Simulation summary

When CsYZn3Te5 in R3m, no. 160 is calculated with r2SCAN, the E_form is -1.0 eV/atom.
We ran r2SCAN on α-quartz silicon(IV) oxide in P3121, no. 152 and found that its E_form is -3.0 eV/atom. Experiment gives SiO2 (P3121) a formation enthalpy of -910.6 kJ/mol, or -3.146 eV/atom (298.15 K, CODATA key value).
We ran DD-r2SCANH on calcite-type aluminium orthoborate and found that its calculated electronic band gap is 10.2 eV.
We ran HSE06 on Tl3TmTe6 in Cm, no. 8 (remark: 4f levels left out) and found that its calculated minimum vertical gap between the valence and conduction bands is 0.41 eV.
We ran r2SCAN on Li2SrAuSb in I4mm and found that its E_form is -0.7 eV/atom.
When OsSbS in P21/c, no. 14 is calculated with G0W0 with spin-orbit coupling, the calculated electronic band gap is 1.5 eV. When it is measured, the band gap is 1.2 eV (thermal gap, from data above 700 K, resistivity vs temperature).
We ran r2SCAN+rVV10 on KVCl3 in P63/mmc, no. 194 and found that its net magnetization is 0.0 μB/atom.
When Y3Mg2N4Cl in P3m1 is calculated with HSE06, the calculated electronic band gap is 2.0 eV.
We ran r2SCAN+rVV10 on AgBiSe2 (silver bismuth diselenide) in P21/m, no. 11 and found that its modulus of rigidity (G) is 12 GPa and its modulus of elasticity is 32 GPa.
We ran r2SCAN on Nb3Mn8Al5 in I4/mmm and found that its E_form is -0.3 eV/atom.
When BeFe2SCl4 in I41/amd is calculated with a study of an altermagnet's splitting in HSE06 (with r2SCAN+U's k-mesh correction), the HSE06 mean altermagnetic band splitting is 0.060 eV.
When TlFeF4 in C2/c, no. 15 is calculated with r2SCAN+U, the mean atomic volume is 15 A^3/atom.
We ran PBE on SrBe2F6 in I4/mcm, no. 140 and found that its E_form is -3.4 eV/atom.
When CaAl2SbSe4 in P-3m1 is calculated with r2SCAN+rVV10, the net magnetization is 0.0 μB/atom.
When RbNaMnI4 in I-4, no. 82 is calculated with r2SCAN+U (remark: the magnetic order is undecided), the maximum local moment m_max is 4.54 Bohr magnetons, the magnetisation μ0M is 0.00 T and the E(lowest non-FM order) − E(FM) is 0.0 meV per magnetic atom.
When FeSnF5 in I4, no. 79 is calculated with r2SCAN+U, the maximum local moment m_max is 3.99 Bohr magnetons, the magnetisation μ0M is 0.00 T and the E(lowest non-FM order) − E(FM) is -31 meV per magnetic atom.
When CsFeF4 in I41/a, no. 88 is calculated with r2SCAN, the calculated electronic band gap is 3.5 eV.
When BiAs2Te3I3 in P31m, no. 157 is calculated with r2SCAN+rVV10, the net magnetization is 0.0 μB/atom.
We ran r2SCAN+rVV10 on CsPbIO6 in P312, no. 149 and found that its modulus of rigidity (G) is 19 GPa and its modulus of elasticity is 51 GPa.
We ran r2SCAN on TmCuO3 in P63/mmc, no. 194 (remark: 4f levels left out) and found that its calculated electronic band gap is 0.0 eV.
When MoCl3 in R-3c is calculated with r2SCAN+U+rVV10, the crystallographic density Dx is 3.73 g/cm^3. When MoCl3 (monoclinic) is measured, the density is 3.74 g/cm³ (298 K).
We ran r2SCAN on ZrCu2Be2Si in Cmmm, no. 65 and found that its mean atomic volume is 12 A^3/atom.
We ran r2SCAN+U on MnVO4 in I-4m2, no. 119 and found that its mean atomic volume is 11 A^3/atom.
We ran HSE06 on Cs2CaTiF6 in Fm-3m, no. 225 and found that its calculated electronic band gap is 2.8 eV.